Simulation summary

DFT (LDA) gives Cs5AuI4 (I4/mmm) an energy of formation of -1.5 eV/atom.
vdW-DF3-opt2 predicts that tetragonal Cd4S2SeTe (I-42m) has an energy of formation of -0.6 eV/atom.
DFT (r2SCAN) predicts that orthorhombic NbAg3Se2Te2 (Cmm2) has an energy of formation of -0.4 eV/atom.
hybrid DFT (HSE06) predicts that tetragonal GeS2 (I4/mcm) has an energy of formation of 0.1 eV/atom. Measurements on GeS2 (P21/c) find a formation enthalpy of -125 kJ/mol (at 298 K, by fluorine bomb calorimetry).
rev-vdW-DF2 gives rhombohedral SnZn4Te5 (R-3m) an energy of formation of -0.2 eV/atom.
MS1 predicts that orthorhombic ZnPb3STeSe2 (Amm2) has an energy of formation of -0.4 eV/atom.
DFT (LDA) gives orthorhombic Ag3Zr2Ge (Pmm2) an energy of formation of -0.3 eV/atom.
DFT (PBEsol) predicts that rhombohedral Pb2Ge2STe3 (R3m) has an energy of formation of -0.2 eV/atom.